First-principles data

- orthorhombic IrNb (#51): DFT (r2SCAN) mass density 14.82 g/cc, mean NN distance 2.762 Å, unit cell dimension a 4.606 Å, b lattice parameter 2.831 Å, c 4.901 Å, mean bond length between the Ir site and its 12 nearest neighbours 2.828 Å; vs experiment: IrNb (L1_0, P4/mmm): density 15.2 g/cm³
- Ni2AgCuAl2 (Amm2): DFT-PBEsol mass density 6.380 g/cc, mean NN distance 2.416 Å, unit cell dimension a 4.015 Å, b lattice parameter 5.201 Å, c 8.543 Å, average distance from the Al site to its first coordination shell 2.541 Å
- orthorhombic Al2BGaN4 (#42): DFT-PBE mass density 4.103 g/cc, mean NN distance 1.753 Å, unit cell dimension a 5.997 Å, b lattice parameter 12.02 Å, c 8.556 Å
- SiGe7 (P-43m): DFT-PBE mass density 4.750 g/cc, mean NN distance 2.463 Å, unit cell dimension a 5.724 Å, mean bond length between the Ge site and its 4 nearest neighbours 2.483 Å
- orthorhombic As6BGa5 (#25): DFT-PBEsol mass density 5.331 g/cc, mean NN distance 2.324 Å, unit cell dimension a 3.887 Å, b lattice parameter 11.72 Å, c 5.529 Å, mean bond length between the B site and its 4 nearest neighbours 2.172 Å
- PbAl2TiO6 (I-42m): DFT-PBEsol mass density 6.666 g/cc, mean NN distance 1.973 Å, unit cell dimension a 5.227 Å, c 7.385 Å, mean bond length between the Ti site and its 4 nearest neighbours 1.990 Å
- rhombohedral Sb2Se3: PBE+D3(BJ) mass density 6.085 g/cc, mean NN distance 2.836 Å, unit cell dimension a 4.024 Å, c 28.05 Å, average distance from the Se site to its first coordination shell 2.889 Å; vs experiment: Sb2Se3 (R-3m): a = 4.02 Å (film, 15 nm, RHEED); Sb2Se3 (orthorhombic, Pnma): density 5.81 g/cm³ (298 K)
- tetragonal CdNiZn2 (#123): DFT-PBE mass density 8.159 g/cc, mean NN distance 2.613 Å, unit cell dimension a 2.919 Å, c 7.210 Å, mean bond length between the Cd site and its 12 nearest neighbours 2.972 Å
- B2AlP2Sb (P3m1): DFT-PBE mass density 3.781 g/cc, mean NN distance 2.065 Å, unit cell dimension a 3.611 Å, c 9.038 Å, mean bond length between the Sb site and its 3 nearest neighbours 2.247 Å
- cubic GeO6Sr2Zr (#225): DFT (r2SCAN) mass density 5.784 g/cc, mean NN distance 2.096 Å, unit cell dimension a 7.935 Å, mean bond length between the Ge site and its 6 nearest neighbours 1.897 Å
- trigonal ReS3Se3Sn2 (#156): rev-vdW-DF2 mass density 6.119 g/cc, mean NN distance 2.583 Å, unit cell dimension a 3.680 Å, c 17.51 Å, mean bond length between the Re site and its 6 nearest neighbours 2.496 Å
- hexagonal AlN (#187): rVV10 mass density 2.645 g/cc, mean NN distance 1.817 Å, unit cell dimension a 3.147 Å, c 6.002 Å, mean bond length between the Al site and its 3 nearest neighbours 1.817 Å; vs experiment: AlN (wurtzite, P63mc): density 3.25 g/cm³ (300 K)
- rhombohedral GaInO3 (#155): DFT-PBEsol mass density 6.886 g/cc, mean NN distance 2.031 Å, unit cell dimension a 5.284 Å, c 13.92 Å, mean bond length between the Ga site and its 6 nearest neighbours 2.028 Å
- trigonal Ga8S2Se3Te3 (#156): PBE+D3(BJ) (remark: doubtful) mass density 4.980 g/cc
- rhombohedral GaInTe2 (#160): PBE+D3(BJ) mass density 5.625 g/cc, mean NN distance 2.697 Å, unit cell dimension a 4.197 Å, c 25.53 Å, mean bond length between the Te site and its 3 nearest neighbours 2.775 Å
- orthorhombic S3SeW2 (#26): PBE+D3(BJ) mass density 8.325 g/cc, mean NN distance 2.427 Å, unit cell dimension a 3.185 Å, b lattice parameter 5.511 Å, c 12.34 Å
- tetragonal AlSn3 (#123): DFT-PBE mass density 6.304 g/cc, mean NN distance 3.147 Å, unit cell dimension a 3.514 Å, c 8.172 Å, mean bond length between the Sn site and its 12 nearest neighbours 3.353 Å
- cubic AsSiV6 (#200), -0.5% uniaxial strain along [001]: DFT (r2SCAN) mass density 6.558 g/cc, mean NN distance 2.382 Å, shortest Si–X distance (X in the first shell) 2.608 Å, largest Si–ligand distance in the first coordination shell 2.619 Å, strain averaged over the two transverse directions 0.140 %
- cubic HgLiMg2 (#225): DFT (r2SCAN) mass density 5.621 g/cc, mean NN distance 2.907 Å, unit cell dimension a 6.714 Å, mean bond length between the Hg site and its 8 nearest neighbours 2.907 Å
- orthorhombic Ag2CdPb (#25): DFT-PBE mass density 9.988 g/cc, mean NN distance 3.013 Å, unit cell dimension a 3.327 Å, b lattice parameter 4.927 Å, c 5.431 Å, mean bond length between the Pb site and its 12 nearest neighbours 3.189 Å
- Pb2ZrSnO6 (Pmm2): DFT (LDA) mass density 8.702 g/cc, mean NN distance 2.114 Å, unit cell dimension a 4.074 Å, b lattice parameter 8.110 Å, c 4.160 Å, mean bond length between the Sn site and its 5 nearest neighbours 2.030 Å
- tetragonal O4TaTi (#109): DFT-PBE mass density 7.042 g/cc, mean NN distance 2.002 Å, unit cell dimension a 6.746 Å, c 6.070 Å, d_min(Ti–any atom) 2.026 Å
- hexagonal Au8BiIn3 (#187): DFT-PBE mass density 14.30 g/cc, mean NN distance 2.851 Å, unit cell dimension a 4.936 Å, c 11.72 Å, average distance from the Au site to its first coordination shell 3.118 Å
- Ta2NbP3 (P-6m2): DFT-PBE mass density 9.483 g/cc, mean NN distance 2.543 Å, unit cell dimension a 3.325 Å, c 10.02 Å, mean bond length between the P site and its 6 nearest neighbours 2.544 Å
- rhombohedral GaInNSb (#160): DFT-PBEsol mass density 6.201 g/cc, mean NN distance 2.182 Å, unit cell dimension a 3.879 Å, c 19.75 Å, mean bond length between the N site and its 4 nearest neighbours 2.211 Å
- monoclinic GeSb8Se14Sn (#10): rev-vdW-DF2 mass density 5.909 g/cc, mean NN distance 2.843 Å, unit cell dimension a 7.064 Å, b lattice parameter 4.069 Å, c 22.20 Å, lattice angle β of the conventional cell 90.21 °
- LiBiCl6 (R-3): DFT-PBEsol mass density 3.625 g/cc, mean NN distance 2.518 Å, unit cell dimension a 6.301 Å, c 17.13 Å, mean bond length between the Cl site and its 2 nearest neighbours 2.534 Å
- WMoSe4 (P-6m2): rVV10 mass density 7.677 g/cc, mean NN distance 2.577 Å, unit cell dimension a 3.360 Å, c 13.17 Å, mean bond length between the Se site and its 3 nearest neighbours 2.577 Å
- rhombohedral AlNi8Ta3 (#160): DFT-PBEsol mass density 11.72 g/cc, mean NN distance 2.474 Å, unit cell dimension a 4.705 Å, c 23.04 Å, mean bond length between the Ni site and its 6 nearest neighbours 2.352 Å
- rock-salt CdS (#225): PBE+D3(BJ) mass density 6.049 g/cc, mean NN distance 2.707 Å, unit cell dimension a 5.414 Å, d_min(Cd–any atom) 2.707 Å; vs experiment: a = 5.464 Å (powder); CdS (hexagonal, P63mc): density 4.82 g/cm³ (298 K)
- orthorhombic GeNbSi7W3 (#44): DFT-PBEsol mass density 9.137 g/cc, mean NN distance 2.618 Å, unit cell dimension a 4.568 Å, b lattice parameter 9.141 Å, c 7.954 Å, mean bond length between the Nb site and its 10 nearest neighbours 2.645 Å
- frankdicksonite (BaF2): DFT-PBEsol mass density 4.972 g/cc, mean NN distance 2.669 Å, unit cell dimension a 6.164 Å, mean bond length between the Ba site and its 8 nearest neighbours 2.669 Å; vs experiment: density 4.83 g/cm³ (fluorite), a = 6.2 Å (cubic, 300 K)